Simulation summary

| compound | symmetry | case | method | remark | result | measured |
|---|---|---|---|---|---|---|
| Al7P6As | R3m, rhombohedral | neutral As antisite on the Al site (site 4 of 7), 56 atoms/cell | r²SCAN | - | mean outward shift of the defect site's first shell of neighbours 0.123 Å; largest shift of a host atom 0.139 Å | - |
| InSiTe3 | P-31m, trigonal | Te-site Ga, on 1 of 18 sublattice sites | HSE | doubtful: it includes the strain energy of another functional's geometry | substitution energy 1.91 eV | - |
| Ru2CoNi | Pmmm | - | r²SCAN | doubtful | volume 12.1 Å³/atom | - |
| BeCN2 | I-4m2, tetragonal | - | PET-OMat-S (machine-learned potential) | - | volume 9.6 Å³/atom | - |
| WMo2STe3Se2 | Cm, monoclinic | - | r²SCAN+rVV10 | - | density 7.497 g/cm³; mean distance to the nearest neighbour 2.554 Å; lattice constant a 17.56 Å; lattice constant b 3.400 Å; lattice constant c 7.216 Å; β of the conventional cell 102.7 ° | - |
| Ti3FeRh2 | P4/mmm | (101) surface, 11.2 Å film | HSE | - | density of states within about 0.2 eV of the Fermi level 0.348 states/eV per atom | - |
| (010)-oriented PtNi5Al6 surface | Cmmm, orthorhombic | thickness t = 18.5 Å | DFT-LDA | - | density of states within about 0.2 eV of the Fermi level 0.437 states/eV per atom | - |
| Zr2TaSi2 | P4/mbm, tetragonal | - | HSE | - | density of states within about 0.2 eV of the Fermi level 0.300 states/eV per atom | - |
| CaZrO3 | R3c | (11-20) surface, 11.3 Å film | HSE | doubtful: it includes the strain energy of another functional's geometry | surface energy 1.27 J/m2 | - |
| CaPt2B2C | I4/mmm, tetragonal | neutral Pt antisite on the B site, 30-atom supercell, referenced to the pure elements | r²SCAN+SOC | doubtful: it includes the strain energy of another functional's geometry | formation energy 2.99 eV | - |
| (10-10)-oriented AuZn5 surface | P-62m, hexagonal | thickness t = 16.5 Å | r²SCAN+SOC | - | work function 3.83 eV | - |
| Lu12AsPS8 | Amm2, orthorhombic | - | r²SCAN+rVV10 | - | formation energy -1.89 eV/atom | - |
| Ta7GeCo4 | Cm | middle pair | GGA-PBEsol | doubtful: the average over energy may be far from the value at the Fermi level itself, and can even change the other way | density of states within about 0.4 eV of the Fermi level 0.897 states/eV per atom | - |
| Au8In2Ge | Immm, orthorhombic | - | PET-MAD-S 1.6 (machine-learned potential) | - | formation energy -0.03 eV/atom | - |
| HfZr2O | Pnna, orthorhombic | neutral vacancy on the Hf sublattice, 32-atom supercell, referenced to the pure elements | MACE-MPA-0 (machine-learned potential) | - | formation energy 2.56 eV | - |
| Ge4Si11C | Cm, monoclinic | neutral vacancy on the Si sublattice (site 4 of 11), 32 atoms/cell | GGA-PBEsol | - | density of states within about 0.4 eV of the Fermi level 0.171 states/eV per atom | - |
| MgHgZn4Te6 | Cm, monoclinic | - | vdW-DF3-opt1 | doubtful: it includes the strain energy of another functional's geometry | formation energy -0.40 eV/atom | - |
| ScNbPd14 | P4/mmm | Cd substituting for Pd (site 2 of 5), 1 in 28 | r²SCAN+SOC | doubtful: it includes the strain energy of another functional's geometry | substitution energy -1.16 eV | - |
| ZrCu2Ga | P63/mmc | Ti substituting for Zr, 1 in 8 | HSE | - | substitution energy 0.76 eV | - |
| NaMg2AlS4 | I-42m, tetragonal | - | GGA-PBEsol | without LO-TO splitting | highest zone-center phonon 438 cm-1 | - |
| Ta2IrNi8 | C2/m, monoclinic | - | GAM | doubtful: the average over energy may be far from the value at the Fermi level itself, and can even change the other way | density of states within about 0.4 eV of the Fermi level 1.026 states/eV per atom | - |
| In3Se | R-3m, rhombohedral | - | EV93 | - | density of states within about 0.2 eV of the Fermi level 0.385 states/eV per atom; mean Fermi velocity 8.784 10⁵ m/s | - |
| (100)-oriented UCuPO surface | P4/nmm, tetragonal | thickness t = 3.7 Å | r²SCAN | - | density of states within about 0.2 eV of the Fermi level 0.629 states/eV per atom; spin polarisation near the Fermi level 93.32 %; largest spin moment on one atom 2.031 μB | - |
| BiTaO4 | Pnc2, orthorhombic | neutral vacancy on the Ta sublattice, 24-atom supercell, referenced to the pure elements | GGA-PBEsol | - | formation energy 14.11 eV | - |
| RhSn2 | I4/mcm, tetragonal | Rh-site Cr, on 1 of 8 sublattice sites | r²SCAN | - | density of states within about 0.4 eV of the Fermi level 0.377 states/eV per atom; spin polarisation near the Fermi level -7.78 %; largest spin moment on one atom 3.264 μB | - |
| monoclinic GaTe | C2/m | - | rev-vdW-DF2 | - | hole mass (harmonic mean over directions) 0.234 m_e | hole mass = 0.6 m_e (single crystal, density-of-states mass from a fit to Hall data) |
| NbW4Mo | P3m1, trigonal | neutral vacancy on the W sublattice (next to 3 Mo, 2 Nb and 3 W), 36-atom supercell, referenced to the pure elements | GGA-PBEsol | doubtful | formation energy 3.45 eV | - |
| (010)-oriented BaSbAs surface | P2_1/m, monoclinic | thickness t = 4.3 Å | GGA-PBEsol | - | theoretical band gap 0.00 eV | - |
| BaCu3InS4 | Ama2 | Al substituting for In, 1 in 4 | r²SCAN+SOC | doubtful: it includes the strain energy of another functional's geometry | substitution energy -1.36 eV | - |
| MoCr | - | (110)-oriented film, approx. thickness 10 Å, W instead of the outermost Cr | r²SCAN | - | work function 5.04 eV | - |
| La3YPtCu3 | Pmm2, orthorhombic | - | r²SCAN | - | transverse speed of sound in a polycrystal 1.316 km/s; elastic Debye temperature 152.9 K | - |
| BeCdSnSiP4 | I-4, tetragonal | - | HSE | - | electron effective mass 0.30 m_e | - |